| compound | space group | system | expt. | method | average volume per atom [Å³ per atom] |
|---|---|---|---|---|---|
| CdSnO2 | P2_1/m | under an applied pressure of 12 GPa | - | vdW-DF-cx | 13.2 |
| BaSc2ZrO6 | I-42m | - | - | rigid-ion Morse (force field) | 13.0 |
| In4PSb3 | Cm | - | - | DFT (PBEsol) | 32.1 |
| Rb2SbNbO6 | Fm-3m | - | - | rSCAN | 13.2 |
| MgCNi3 | Pm-3m | - | - | SevenNet-0 (machine-learned potential) | 11.1 |
| Ta3Nb3C2N4 | Pm | (010) in-plane biaxial strain of -1.5% | - | DFT (PBE) | 11.5 |
| Sb2Te3 | R-3m | - | volume = 31.24 Å³/atom (diffraction) | PBE+D3 | 33.1 |
| PdSeO4 | C2/c | - | - | DFT (PBEsol) | 15.8 |
| ZrGeO4 | Pmma | - | ZrGeO4 (I41/a): volume = 10.41 Å³/atom (diffraction) | SevenNet-0 (machine-learned potential) | 12.9 |
| BaSb2O6 | P-31m | - | volume = 15.59 Å³/atom (294 K, diffraction) | DFT (PBEsol) | 15.9 |
| Sr2TiSnO6 | P4/mmm | ε_[100] = +1%, uniaxial | - | DFT (PBEsol) | 12.7 |
| chalcopyrite LiInTe2 | - | - | - | SevenNet-l3i5 (machine-learned potential) | 34.1 |
| AgGa2As2 | Cmmm | - | - | PET-OMat-S (machine-learned potential) | 20.2 |
| LuGa3 | Pm-3m | - | volume = 18.11 Å³/atom (diffraction) | BLYP | 20.2 |
| thortveitite-type In2Ge2O7 | C2/m | ε_[100] = +1.6%, uniaxial | unstrained In2Ge2O7 (C2/m): volume = 12.73 Å³/atom (300 K, diffraction) | PET-OMat-S (machine-learned potential) | 13.6 |
| Nb2CN | P4/nmm | ε_[001] = -1.6%, uniaxial | - | DFT (PBE) | 10.9 |
| PbCdSSe | P3m1 | - | - | PET-MAD-S 1.6 (machine-learned potential) | 32.1 |
| ZrNi4Zn | F-43m | - | - | DFT-LDA | 12.1 |
| cubic perovskite BaNbO3 | Pm-3m | (001) in-plane biaxial strain of -1% | unstrained BaNbO3 (Pm-3m): volume = 13.18 Å³/atom (diffraction) | DFT (PBEsol) | 13.4 |
| Mo2Cr | P-3m1 | - | - | MACE-MPA-0 (machine-learned potential) | 15.1 |
| TaVMoC2 | R3m | - | - | PET-OMat-S (machine-learned potential) | 11.6 |
| TaNb5Mo6Al4 | C2 | +1.2% biaxial strain in the (001) plane | - | DFT (r2SCAN) | 16.5 |
| β-TiPt | - | - | volume = 16.26 Å³/atom (diffraction) | DFT (r2SCAN) | 15.8 |
| ScTaO4 | P-1 | +1.5% uniaxial strain along [100] | - | SevenNet-l3i5 (machine-learned potential) | 11.3 |